Computed values

At the DFT (r2SCAN) level, orthorhombic silver indium sulfide shows a volume of 24.6 Å³ per atom. As measured, it has a volume of 24.22 Å³/atom (diffraction). At the r2SCAN+U+rVV10 level, Li2MnCl4 (space group Imma) shows a volume of 20.2 Å³ per atom. At the DFT (r2SCAN) level, Ti₂N₂ICl (space group No. 59) shows a volume of 19.5 Å³ per atom. At the DFT (r2SCAN) level, PtAu (space group No. 160) shows a volume of 16.4 Å³ per atom. According to DFT (r2SCAN), KNaCrN2 (space group P-1) has a volume of 15.0 Å³ per atom. According to r2SCAN+rVV10, MnCrO₃ (space group No. 9) has a volume of 9.8 Å³ per atom. According to DFT (r2SCAN), K₂BaGe₄ (space group No. 160) has a volume of 33.1 Å³ per atom. At the r2SCAN+rVV10 level, TlAu3Se2 (space group P-3m1) shows a volume of 26.1 Å³ per atom. According to r2SCAN+D4, TaTeSe (space group C2/m) has a volume of 24.7 Å³ per atom. At the DFT (PBE) level, BaMgPt (space group P4/nmm) shows a volume of 27.6 Å³ per atom. According to r2SCAN+U+rVV10, Tl₂MnCl₅ (space group No. 123) has a volume of 28.2 Å³ per atom. According to DFT (r2SCAN), Na₄Fe₂SiAs₄ (space group No. 121) has a volume of 21.1 Å³ per atom. At the DFT (r2SCAN) level, HfPtSn (space group F-43m) (no spin) shows a volume of 21.3 Å³ per atom. Experiment gives HfPtSn (F-43m) a volume of 20.94 Å³/atom (diffraction). At the DFT (r2SCAN) level, LiLaMn₂O₆ (space group No. 155) shows a volume of 10.3 Å³ per atom. According to r2SCAN+U, FeGeO₃(OH) (space group No. 6) has a volume of 8.8 Å³ per atom. According to r2SCAN+rVV10, Tl₂SnS₃ (space group No. 11) has a volume of 25.4 Å³ per atom. Experiment gives Tl2SnS3 (C2/m) a volume of 27.15 Å³/atom (diffraction).